According to r2SCAN, NaZn2GaSe4 (space group I-42m) has a Fröhlich electron–LO-phonon coupling constant α for the conduction band of 0.53, a large electron polaron binding energy of 15.5 meV, an effective mass of the large electron polaron of 0.173 m0, a Fröhlich αh of 1.04, an Eb of the large hole polaron of 30.6 meV and a mean longitudinal optical phonon energy ħω_LO of 29 meV.
At the HSE06 level, MgGa2SnAs4 (space group I-42m) (carriers: electrons) shows a smallest HSE06 direct gap between the first and second conduction bands near the band edge (up to 5 eV) of 0.82 eV.
According to MPB, on r²SCAN with the gap of HSE06, double perovskite TaInSr2O6 has a minimum pitch between two waveguides at 633 nm of 1152 nm.
According to HSE06, trigonal Mg2SrN2 (space group P-3m1) has a calculated minimum direct band gap of 2.91 eV and a bandgap calculated with spin–orbit coupling (SOC) of 2.90 eV.
According to HSE06, monoclinic Pb2P2S6 (space group P2_1/c) has a calculated bandgap of 2.94 eV. Experimentally, Pb2P2S6 (P21/c) has a band gap of 2.46 eV (monoclinic).
At the r²SCAN+rVV10 level, rhombohedral In4CdP4S (space group R3m) shows a magnetization M of 0.00 μB/atom.
According to PBEsol, rhombohedral TaCaN2 (space group R-3m) has a formation energy from the elements of -1.39 eV per atom. In experiments on it, the formation enthalpy is -643.7 kJ/mol (powder, high-temperature oxide melt drop solution calorimetry).
At the HSE06 level, In3AlP4 (space group P-43m) (temperature: 300, grain: 2) shows a largest principal value of the lattice thermal conductivity tensor at room temperature (HSE06, phonon BTE) of 40.85 W m⁻¹ K⁻¹, an isotropic average of κl at room temperature in the absence of isotopic disorder (HSE06 Boltzmann transport calculation) of 41.12 W m⁻¹ K⁻¹, a relative contribution of four-phonon processes to the scattering of heat-carrying modes at room temperature, from the Boltzmann transport equation with HSE06 of 17.2 %, a phonon mean free path at 50% cumulative lattice thermal conductivity at room temperature (BTE, HSE06) of 501.5 nm, a lattice contribution to the a-axis thermal conductivity at room temperature (HSE06 + BTE) of 40.85 W m⁻¹ K⁻¹ and a phononic thermal conductivity κph parallel to the crystallographic b axis at room temperature from the BTE at the HSE06 level of 40.85 W m⁻¹ K⁻¹.
At the r²SCANh, of the electrons alone, at long wavelengths level, orthorhombic K3B5O10H2 (space group Fdd2) shows a birefringence Δn of 0.052 and a refractive index of 1.485.
According to the Boltzmann equation for a metal (r²SCAN, scaled by Ziman's formula, with PBEsol's spin-orbit correction), cubic Be2AuRu (space group Fm-3m) has a r2SCAN Ziman electron-phonon resistivity at 77 K, SOC-corrected where applicable of 0.44 μΩ-cm.
At the r2SCAN level, orthorhombic Zr5CaO11 (space group Cmcm) shows a shear modulus μ of 58 GPa and a Young's modulus E of 154 GPa.
At the an optimally tuned hybrid (PBE-based) level, β-Li3PO4 shows a calculated Eg,dir − Eg,fund (OT hybrid functional) of 0.13 eV, a tuned short-range exact-exchange mixing parameter of 38.3 % and a spread Ω of the Wannier function used in the optimal tuning of 1.81 Å².
According to r²SCAN+rVV10, hexagonal Pt3Sc5 (space group P6_3/mcm) has a mean atomic volume of 19.2 A^3/atom.
According to r²SCAN+rVV10, the (107) tetragonal BiOS surface (space group I4/mmm) (remark: may be polar) has a γ_surf of 0.69 J/m2.
According to r2SCAN, tetragonal AuPd15Ti4 (space group P4/mmm) has an average interband ε2 from 800 to 2500 nm of 34.2, a ⟨σ_abs⟩/V over the 700–1350 nm band for a small sphere in H₂O of 2.2 μm² per μm³ and a ⟨σ_abs⟩/V over the 400–700 nm band for a small sphere in H₂O of 8.7 μm² per μm³.
According to r2SCAN, tetragonal Ir2Zr2Ca (space group I4/mmm) has a magnetization M of 0.00 μB/atom.
At the r²SCAN+rVV10 level, Ti4TaC4 (space group I4/m) shows a bulk modulus B0 of 231 GPa.
According to r2SCAN, rhombohedral CrCuSe2 (space group R3m) has a mass per unit volume of 5.95 g cm⁻³, an energy relative to the most stable decomposition products of 37 meV per atom and an atomization energy per atom of 3.69 eV per atom.
At the r2SCAN level, orthorhombic Fe2LaSr2O7 (space group Cmme) shows a mean atomic volume of 12.6 A^3/atom.
At the r2SCAN level, Sc7Ir2S2 (space group Imm2) shows a mass per unit volume of 5.95 g cm⁻³, an energy relative to the most stable decomposition products of 34 meV per atom, an atomization energy per atom of 5.63 eV per atom and an electronic density of states at the Fermi level N(EF) of 0.51 per eV per atom.
At the HSE06 level, cubic Zn4Te3S (space group P-43m) shows a lattice contribution to the a-axis thermal conductivity at room temperature (HSE06 + BTE) of 10.11 W m⁻¹ K⁻¹, a phononic thermal conductivity κph parallel to the crystallographic b axis at room temperature from the BTE at the HSE06 level of 10.11 W m⁻¹ K⁻¹, a lattice thermal cond. κ_latt ∥ c (T = 300 K, HSE06, Boltzmann eq.) of 10.11 W m⁻¹ K⁻¹, a phonon mean free path at 50% cumulative lattice thermal conductivity at room temperature (BTE, HSE06) of 151.7 nm, an isotropic average of κl at room temperature in the absence of isotopic disorder (HSE06 Boltzmann transport calculation) of 10.46 W m⁻¹ K⁻¹ and a relative contribution of four-phonon processes to the scattering of heat-carrying modes at room temperature, from the Boltzmann transport equation with HSE06 of 15.7 %.
According to harmonic phonons (r²SCAN, with PBEsol+U's Born charges), orthorhombic Mo2Ca3O7 (space group Cmc2_1) (element: O) has a single-axis r.m.s. atomic displacement √⟨u²⟩ of O at T = 0 K (r2SCAN meta-GGA) of 0.0573 Å and a single-axis r.m.s. atomic displacement √⟨u²⟩ of O at T = 298 K (r2SCAN meta-GGA) of 0.084 Å.
At the r2SCAN level, monoclinic AuPdTe4 (space group P2/m) shows a signed spin polarisation of the current (majority +, minority −) of 0.00 %, a smallest principal value of the plasma frequency tensor of 3.72 eV, a largest principal plasma frequency of 4.67 eV, a ρλ product of 18.2 10⁻¹⁶ Ω m², a best-axis ρλ product of 15.5 10⁻¹⁶ Ω m² and a resistivity × electron MFP, worst axis of 23.1 10⁻¹⁶ Ω m².
At the r²SCAN with independent particles and HSE06's gap, at long wavelengths level, Ta9O21(PO4) (space group I-4) shows a Δn(ω→0) in the IPA of 0.048 and a static refractive index in the independent-particle approximation of 2.04.